Computed values

Cu2SnSeS2 in Cc | PET-OMAD-S (machine-learned potential) | bulk modulus: 70 GPa
monoclinic ZnHgSe₂ in Cm, Cm configuration, 54% heteroatomic pairs | vdW-DF-cx (remark: doubtful: so small a gap may close between the k-points) | calculated band gap: 0.10 eV
orthorhombic AlIn₂SbAs₂ in Imm2 | PET-OMat-S (machine-learned potential) | formation energy: -0.22 eV per atom
triclinic Cu₄PtCo₂ in P1 | MACE-MPA-0 (machine-learned potential) | volume: 12.3 Å³ per atom
hexagonal Ni₃Ir₃Mo₂ in P-6m2 | PET-OMat-S (machine-learned potential) | volume: 13.4 Å³ per atom
tetragonal SnCs₂Cl₂At₂ in I4/mmm, 1 GPa | HSE | electron effective mass: 0.27 electron masses
trigonal VNbS₂Se₂ in P-3m1, FM state | optB86b-vdW | density of states within about 0.4 eV of the Fermi level: 0.621 states/eV per atom | spin polarisation near the Fermi level: 10.68 % | largest spin moment on one atom: 0.756 μB
monoclinic Sc₈Te₃Se₉ in C2, ε_biax = +4.5% in the (010) plane | GGA-PBEsol | volume: 26.0 Å³ per atom
hexagonal HgCsNO₃Cl₂ in P6₃/mmc, ε_biax = -0.5% in the (10-10) plane | r²SCAN | volume: 21.6 Å³ per atom
triclinic C₁₄H₁₂O₈S₄ in P-1 | PET-OMat-S+D3(BJ) (machine-learned potential) | volume: 11.2 Å³ per atom; vs experiment: volume 11.43 Å³/atom (100 K, diffraction)
trigonal WMnCaO₆ in P312 | MACE-MPA-0 (machine-learned potential) | shear modulus (Hill average): 50.03 GPa | Young's modulus (Hill average): 128.8 GPa | elastic constant C11: 205.8 GPa | elastic constant C12: 89.11 GPa | elastic constant C13: 53.38 GPa | elastic constant C33: 136.4 GPa
tetragonal Ru₅NbC₄ in P4/mmm | DFT-LDA | volume: 10.5 Å³ per atom
hexagonal Sn₂InFe₃ in P6/mmm | GGA-PBEsol (remark: not the ground state; doubtful) | magnetocrystalline anisotropy (positive for an easy axis): 0.082 meV/atom | magnetocrystalline anisotropy per volume (positive for an easy axis): 0.764 MJ/m³
orthorhombic Nb₂ScYSi₂ in Ima2 | r²SCAN | formation energy: -0.69 eV per atom
Sc2Rh4CdAl in P4/mmm, on the lattice of Sc2Rh4TlAl | r²SCAN | elastic constant C33: 236.1 GPa | elastic constant C44: 78.25 GPa | Poisson's ratio (Hill average): 0.295 | longitudinal speed of sound in a polycrystal: 5.455 km/s | transverse speed of sound in a polycrystal: 2.939 km/s | elastic Debye temperature: 389.5 K
tetragonal Mn₂CaP₂ in I4/mmm, ferromagnetic (001) sheets with alternating magnetization | r²SCAN | density of states within about 0.4 eV of the Fermi level: 0.605 states/eV per atom | largest spin moment on one atom: 2.608 μB; vs experiment: Mn2CaP2 (P-3m1): ordered moment 4.2 μB (for Mn, give or take 0.5, at a low temperature, by neutron diffraction, on a single crystal)
tetragonal HfAgBaKS₄ in P-42c | LAK | hole mass (harmonic mean over directions): 1.660 m_e | median energy of the optical transitions: 6.291 eV
alpha-Co in P6₃/mmc, AFM ↑↑↓↓ | AM05 | magnetic moment: 0.00 μB per atom; vs experiment: Co (P63/mmc): saturation moment per atom 1.7 μB (bulk)
monoclinic Zn₂Be₂TeS₃ in Cm | HSE | calculated band gap: 2.19 eV
hexagonal GeAs₂O₇ in P6₃/m | HSE | calculated smallest direct gap: 4.790 eV
tetragonal Pt₅Os₄ in I4/mmm | r²SCAN | formation energy: 0.09 eV per atom
monoclinic Si₂H₄O₂SSe in Pc | r²SCAN+D3(BJ) (remark: doubtful) | electron effective mass: 2.08 electron masses
Ti6CoPd in I4/mmm | HSE | calculated band gap: 0.00 eV
rhombohedral NbAg₃SeTe₃ in R3m | GGA-PBEsol | bulk modulus: 25 GPa
hexagonal LiICl₂ in P6₃/mmc | SOGGA11 | volume: 32.1 Å³ per atom
Cd2Zn2SSe3 in P3m1 | r²SCAN | elastic Debye temperature: 227.7 K
tetragonal ZnBiSbO in P4/nmm | mBEEF (remark: doubtful: it includes the strain energy of another functional's geometry) | formation energy: -0.44 eV per atom
rhombohedral LuSiO in R-3m | r²SCAN | volume: 16.3 Å³ per atom
monoclinic AlGaInSe₃ in Cm | rev-vdW-DF2 | hole mass (harmonic mean over directions): 0.769 m_e
tetragonal MnTe in P4₂/mnm | HSE (remark: not the ground state) | magnetic moment: 2.50 μB per atom
CClN in Imm2 | HSE06+D3 | electron effective mass: 0.79 electron masses
Hg2Cd4S3Se3 in P3m1, at 2 GPa | GGA-PBEsol | volume: 25.7 Å³ per atom